Calculated properties

formula	space group	system	method	remark	result	measured
TaW2MoS8	Pmm2	ε_[100] = +1.6%, uniaxial	PBE+D3(BJ)	-	cell parameter a 3.243 Å; b-axis lattice constant 11.96 Å; c-axis lattice parameter 5.515 Å; density ρ 6.993 g cm⁻³; mean distance to the closest neighbouring atom 2.413 Å; shortest W–neighbor distance in the first coordination shell 2.402 Å	-
ordered GeS0.75Se1.25	C2	biaxial ε_∥ = +1%, (001) plane	DFT-PBE	-	cell volume per atom 28.6 A^3/atom	-
L12 SnNi3	Pm-3m	-	DFT-PBE	-	Fermi velocity averaged over the Fermi surface 1.653 10⁵ m/s; G_Hill 77.69 GPa; aggregate Young's modulus Y (VRH) 201.4 GPa; single-crystal elastic constant C11 240.7 GPa; single-crystal elastic constant C12 126.3 GPa; single-crystal elastic constant C44 95.38 GPa	-
MgInAlO4	Imma	-	MACE-MPA-0 (machine-learned potential)	-	cell volume per atom 11.5 A^3/atom	-
Hg3Sb	Pmmm	-	DFT (r2SCAN)	-	density of states within about 0.2 eV of the Fermi energy 0.344 states/eV per atom; Fermi velocity averaged over the Fermi surface 11.41 10⁵ m/s	-
IrCo2NiAl4	Pmmm	biaxial ε_∥ = -0.75%, (001) plane	DFT (r2SCAN)	doubtful	cell volume per atom 12.0 A^3/atom	-
FeVN2Cl2	P-6m2	ε_[1-100] = +1%, uniaxial	rev-vdW-DF2	-	average transverse strain -0.285 %	-
gallium mononitride	Fmm2	under an applied pressure of 1.5 GPa	LDA (VWN)	-	computed minimum direct band gap 1.600 eV	GaN (hexagonal, P63mc) at ambient pressure: band gap 3.4 eV
Pb3STe2	I4/mmm	-	PBE0	-	computed VBM–CBM gap 1.34 eV	-
cubic perovskite barium zirconium oxide	-	relaxed from orthorhombic Amm2	DFT-PBEsol	-	ΔE relative to Pm-3m 0.01 meV per atom; isotropic Poisson ratio (VRH) 0.247; longitudinal wave speed c_L in a polycrystal 6.875 km/s; S-wave velocity of the polycrystalline material 3.983 km/s; Debye temperature from elastic constants 537.0 K	Poisson's ratio 0.237 (polycrystal, 96% dense, 298 K), Debye temperature 544 K (from elastic constants, ultrasonic pulse echo)
SnSSe	-	isolated sheet	rSCAN	doubtful	ionisation energy 6.76 eV	-
Zn2GeSiN4	P21	-	DFT-PBE	doubtful: it includes the strain energy of another functional's geometry	formation enthalpy -0.43 eV/atom	-
W5HfCN5	P3m1	lattice fixed to that of Ti5HfCN5	DFT-PBE	-	density of states within about 0.4 eV of the Fermi energy 0.453 states/eV per atom	-
WSSe	-	isolated sheet	DFT (LDA)	doubtful	conduction band minimum below the vacuum level 4.22 eV	-
Y2InPb5	I4/mmm	-	DFT-PBE	-	incompressibility 49 GPa	-
ordered Ge0.5Si0.5O2	F-43m	-	DFT (r2SCAN)	-	computed minimum direct band gap 4.945 eV	-
Pt3Fe	P4/mmm	-	revPBE	-	density of states within about 0.4 eV of the Fermi energy 0.941 states/eV per atom; highest spin magnetic moment among all atomic sites 3.273 Bohr magnetons	Pt3Fe (phase not stated): ordered moment 3.3 μB (for Fe)
cubic perovskite caesium calcium fluoride	-	strained +2.25% in shear between [110] and [001]	PBE0@PBE	-	computed minimum direct band gap 10.14 eV	-
Ge3As4	P63/m	-	DFT-PBEsol	doubtful	density of states within about 0.4 eV of the Fermi energy 0.271 states/eV per atom	-
Y2MnNiO6	P-6m2	-	DFT (r2SCAN)	doubtful	density of states within about 0.2 eV of the Fermi energy 0.186 states/eV per atom; DOS spin polarization near E_F -15.03 %	-
V3N5	Cmcm	-	SevenNet-l3i5 (machine-learned potential)	-	cell volume per atom 10.7 A^3/atom	-
Cs2MgH2F2	I4/mmm	-	HSE06@PBE	-	computed minimum direct band gap 4.957 eV	-
Pb2CrReO6	Fm-3m	-	SevenNet-l3i5 (machine-learned potential)	-	incompressibility 134 GPa	-
TaNb2Sb3	Cm	-	DFT (r2SCAN)	-	cell volume per atom 21.2 A^3/atom	-